{"formula": "FeCo4", "sg": "I4/m, No. 87", "xc": "r2SCAN-L", "calculated energy gap [eV]": 0.0}
{"formula": "SnGeBi2Se5(010)", "sg": "Cm, No. 8", "case": "thickness t = 11.6 Å", "xc": "HSE06 hybrid DFT", "calculated energy gap [eV]": 1.5}
{"formula": "Ba2NF(10-10)", "sg": "R-3m, No. 166", "case": "thickness t = 10.2 Å", "xc": "DFT (PBEsol)", "calculated energy gap [eV]": 0.0}
{"formula": "3R-tungsten disulfide", "sg": "R3m, No. 160", "case": "ultrathin sheet, 1 monolayer", "xc": "r2SCAN+D3(BJ)", "calculated energy gap [eV]": 2.0, "expt.": "WS2 (R3m): band gap = 2.38 eV (nanostructure, 1 layer, 295 K, scanning tunnelling spectroscopy)"}
{"formula": "SrIn2SnO6", "case": "thin (11-20)-oriented layer, about 11 Å thick, orientation given in the ordered crystal's axes, with selenium in place of the outermost oxygen", "xc": "HSE06 hybrid DFT", "calculated energy gap [eV]": 2.6}
{"formula": "Nb2Te3", "sg": "P21/m, No. 11", "xc": "HISS", "calculated energy gap [eV]": 0.0}
{"formula": "Ag2CuSnSe4(100)", "sg": "I-4, No. 82", "case": "thickness t = 11.7 Å", "xc": "HSE06 hybrid DFT", "calculated energy gap [eV]": 0.2}
{"formula": "CaPt2GeSi", "sg": "P4/nmm, No. 129", "xc": "vdW-DF3-opt2", "calculated energy gap [eV]": 0.0}
{"formula": "RhNi(100)", "sg": "I41/amd, No. 141", "case": "thickness t = 7.2 Å", "xc": "HSEsol", "calculated energy gap [eV]": 0.0}
{"formula": "Sc2Ag3Ga2", "sg": "Cmmm, No. 65", "xc": "HSE06 hybrid DFT", "calculated energy gap [eV]": 0.0}
{"formula": "ordered Ba0.25Sr0.75S(110)", "sg": "P4/mmm, No. 123", "case": "thickness t = 12.2 Å", "xc": "r2SCAN+D3(BJ)", "calculated energy gap [eV]": 2.7}
{"formula": "Tl5BiSe4(010)", "sg": "C2/m, No. 12", "case": "thickness t = 6.4 Å", "xc": "DFT (PBEsol)", "remark": "doubtful: the gap is so narrow that the bands may be crossed or inverted", "calculated energy gap [eV]": 0.1}